Simulation summary

Sc2STe2 in R-3m
functional: r2SCAN+rVV10
a: 3.927 Å
unit-cell parameter c: 29.39 Å
density ρ: 4.787 g/cm³
mean NN distance: 2.786 Å
shortest S–X distance (X in the first shell): 2.767 Å
largest S–ligand distance in the first coordination shell: 2.767 Å

CuNbO3 in C2/m
functional: HSE06
a: 9.541 Å
unit-cell edge length b: 8.534 Å
unit-cell parameter c: 6.881 Å
density ρ: 4.850 g/cm³
mean NN distance: 1.841 Å
β (conventional cell): 88.33 degrees
experiment: a = 9.499, b = 8.439, c = 6.768 Å (powder X-ray diffraction, on the paper's own axes)

Co6PtGe4 in P3m1, -3% biaxial strain in the (0001) plane
functional: PBEsol
a: 3.831 Å
unit-cell parameter c: 10.82 Å
density ρ: 10.13 g/cm³
mean NN distance: 2.315 Å
shortest Co–X distance (X in the first shell): 2.220 Å
largest Co–ligand distance in the first coordination shell: 3.245 Å

zinc(II) oxide (ZnO) in P3m1, under biaxial strain of +1.2% in the (0001) plane
functional: r2SCAN
a: 3.276 Å
unit-cell parameter c: 15.55 Å
density ρ: 5.611 g/cm³
mean NN distance: 1.985 Å
shortest O–X distance (X in the first shell): 1.984 Å
largest O–ligand distance in the first coordination shell: 1.991 Å
experiment: unstrained ZnO (zincite, P63mc): density = 5.606 g/cm³

C12H8N2O4 in P-1, at p = 2 GPa
functional: HSE06+D3
a: 3.527 Å
unit-cell edge length b: 6.144 Å
unit-cell parameter c: 10.60 Å
density ρ: 1.807 g/cm³
mean NN distance: 1.157 Å
shortest N–X distance (X in the first shell): 1.321 Å
experiment: C12H8N2O4 (P-1): a = 3.738, b = 6.393, c = 10.779 Å (single crystal, 298 K, single-crystal X-ray diffraction, on the paper's own axes)

ordered GeSe0.6Te0.4 in R-3m
functional: r2SCAN
a: 4.077 Å
unit-cell parameter c: 49.77 Å
density ρ: 5.946 g/cm³
mean NN distance: 2.857 Å

Cs2LiRhF6 in P-3m1, -2% uniaxial strain parallel to [11-20]
functional: PBEsol
a: 6.180 Å
unit-cell parameter c: 5.151 Å
density ρ: 4.844 g/cm³
mean NN distance: 2.196 Å
shortest Rh–X distance (X in the first shell): 1.980 Å
largest Rh–ligand distance in the first coordination shell: 1.981 Å

V2Co4PtGeSi4 in I4mm, at p = 2.5 GPa
functional: r2SCAN
a: 3.789 Å
unit-cell parameter c: 19.37 Å
density ρ: 8.568 g/cm³
mean NN distance: 2.405 Å
shortest Pt–X distance (X in the first shell): 2.664 Å
largest Pt–ligand distance in the first coordination shell: 2.726 Å

Si2GeC3 in Cm
functional: r2SCAN
a: 31.20 Å
unit-cell edge length b: 3.128 Å
unit-cell parameter c: 5.415 Å
density ρ: 4.206 g/cm³
mean NN distance: 1.896 Å
β (conventional cell): 99.98 degrees

Tm3Mn3B in I41/amd
functional: PBE
a: 9.077 Å
unit-cell parameter c: 13.11 Å

ordered Sn0.25Si0.25Ge0.5 in Amm2
functional: r2SCAN
a: 4.110 Å
unit-cell edge length b: 8.261 Å
unit-cell parameter c: 11.71 Å
density ρ: 4.881 g/cm³
mean NN distance: 2.473 Å

MnPtS2 in R-3m, no spin
functional: PBEsol
a: 3.020 Å
unit-cell parameter c: 21.87 Å
density ρ: 9.062 g/cm³
mean NN distance: 2.236 Å

iron sesquisulfide (Fe2S3) in C2/m
functional: PBEsol
a: 5.708 Å
unit-cell edge length b: 9.707 Å
unit-cell parameter c: 5.606 Å
density ρ: 4.758 g/cm³
mean NN distance: 2.206 Å
β (conventional cell): 110.9 degrees
experiment: Fe2S3 (phase not stated): density = 4.3 g/cm³ (293 K)

γ-TaNO, under biaxial strain of -1.6% in the (100) plane
functional: HSE06
a: 13.19 Å
unit-cell edge length b: 3.792 Å
unit-cell parameter c: 6.599 Å
density ρ: 8.856 g/cm³
mean NN distance: 1.931 Å
shortest O–X distance (X in the first shell): 1.890 Å
experiment: TaNO (C2/m): a = 12.931, b = 3.874, c = 6.698 Å (powder X-ray diffraction, on the paper's own axes)

ordered Cd0.5Zn0.5S in P-4m2, under biaxial strain of +0.8% in the (110) plane
functional: PBEsol
a: 3.926 Å
unit-cell parameter c: 11.41 Å
density ρ: 4.568 g/cm³
mean NN distance: 2.407 Å
shortest Cd–X distance (X in the first shell): 2.511 Å
largest Cd–ligand distance in the first coordination shell: 2.516 Å

Pt3Pd2In in Fddd, under biaxial strain of -1% in the (001) plane
functional: r2SCAN
a: 5.630 Å
unit-cell edge length b: 7.815 Å
unit-cell parameter c: 17.10 Å
density ρ: 16.12 g/cm³
mean NN distance: 2.767 Å
shortest Pt–X distance (X in the first shell): 2.747 Å